1. Co$_{6}$Al$_{19}$ (C2/m, no. 12): DFT (r2SCAN) net magnetic moment μ 0.00 Bohr magnetons per atom
2. AlV$_{3}$S$_{6}$ (P$\bar{1}$, no. 2): DFT (r2SCAN) (remark: the magnetic order is undecided) net magnetic moment μ 0.60 Bohr magnetons per atom
3. CaGaSb$_{2}$ (Pmc2$_{1}$, no. 26): DFT (r2SCAN) net magnetic moment μ 0.00 Bohr magnetons per atom
4. SrLa2ZnO5 (Pna21): DFT (r2SCAN) net magnetic moment μ 0.00 Bohr magnetons per atom
5. Zn$_{3}$Be$_{3}$Se$_{4}$S$_{2}$ (P1, no. 1): DFT (r2SCAN) net magnetic moment μ 0.00 Bohr magnetons per atom
6. ordered Sc$_{0.8}$In$_{0.2}$N (P3m1, no. 156): DFT (r2SCAN) net magnetic moment μ 0.00 Bohr magnetons per atom
7. Ba4CuN3 (P-6m2): DFT (r2SCAN) net magnetic moment μ 0.00 Bohr magnetons per atom
8. CaCuNiTe$_{3}$ (P3, no. 143): DFT (r2SCAN) (remark: the magnetic order is undecided) net magnetic moment μ 0.02 Bohr magnetons per atom
9. CuFeO2 (I41/a): hybrid DFT (HSE06) net magnetic moment μ 0.00 Bohr magnetons per atom [expt.: CuFeO2 (delafossite, rhombohedral, R-3m): saturation moment per atom = 1.25 μB (powder, in a saturating field, 8 K, pulsed-field magnetization)]
10. lithium oxide (P$\bar{3}$, no. 147): DFT (r2SCAN) net magnetic moment μ 0.00 Bohr magnetons per atom
11. aluminum phosphate (I4/m, no. 87): DFT (r2SCAN) net magnetic moment μ 0.00 Bohr magnetons per atom
12. MnTcO$_{3}$ (R3c, no. 161): hybrid DFT (HSE06) net magnetic moment μ 0.00 Bohr magnetons per atom
13. dysprosium orthoferrite (R3c, no. 161): DFT (r2SCAN) (remark: 4f moments left out) net magnetic moment μ 0.00 Bohr magnetons per atom
14. Ir$_{2}$Zn$_{3}$Sn$_{5}$ (P3, no. 143): DFT (r2SCAN) net magnetic moment μ 0.00 Bohr magnetons per atom
15. NbPdZn2 (P4/mmm): DFT (r2SCAN) net magnetic moment μ 0.00 Bohr magnetons per atom
16. CoPd3S (R-3c): DFT (r2SCAN) net magnetic moment μ 0.00 Bohr magnetons per atom